First-principles data

Task: estimate the r2SCAN result for post-perovskite iron(III) oxide in No. 63 (-1.6% equibiaxial strain in (001)).
Answer: mean atomic volume 10 Å³/atom
In the lab, unstrained Fe2O3 (R-3c) shows a volume of 10.06 Å³/atom (diffraction).

Task: estimate the HSE06 result for BaPbSnO4 (barium lead tin oxide) in No. 36.
Answer: mean atomic volume 16 Å³/atom

Task: estimate the PBEsol result for VCo3 intermetallic in No. 221.
Answer: mean atomic volume 10 Å³/atom
When VCo3 (P6/mmm) is measured, the volume is 11.21 Å³/atom (diffraction).

Task: estimate the r2SCAN result for ScCuAlSn intermetallic in No. 47.
Answer: mean atomic volume 18 Å³/atom

Task: estimate the HSE06 result for HgMgGe2P4 in No. 82 (uniaxial strain ε = -1.2% along [001]).
Answer: mean atomic volume 22 Å³/atom

Task: estimate the PET-OMat-S (machine-learned potential) result for antiperovskite TlY3C.
Answer: mean atomic volume 24 Å³/atom

Q: What does vdW-DF give for ZrRb2ClBr5 in No. 107?
A: The mean atomic volume is 36 Å³/atom.

Task: estimate the TM result for Ca2CoPtN (calcium cobalt platinum nitride) in No. 123.
Answer: mean atomic volume 17 Å³/atom

Task: estimate the B1WC result for Ba2AuN in R-3m.
Answer: mean atomic volume 27 Å³/atom

Task: estimate the PET-OMat-S (machine-learned potential) result for Tl2WBr6 (thallium tungsten bromide) in No. 225 (-3% equibiaxial strain in (111)).
Answer: mean atomic volume 32 Å³/atom

Q: What does r2SCAN give for Sc3Ga2Al3P8 (scandium gallium aluminum phosphide) in No. 35 (+0.8% equibiaxial strain in (001))?
A: The mean atomic volume is 23 Å³/atom.

Q: What does TM give for scandium antimonide in No. 198?
A: The mean atomic volume is 23 Å³/atom.
Measurements on ScSb (Fm-3m) find a volume of 24.87 Å³/atom (diffraction).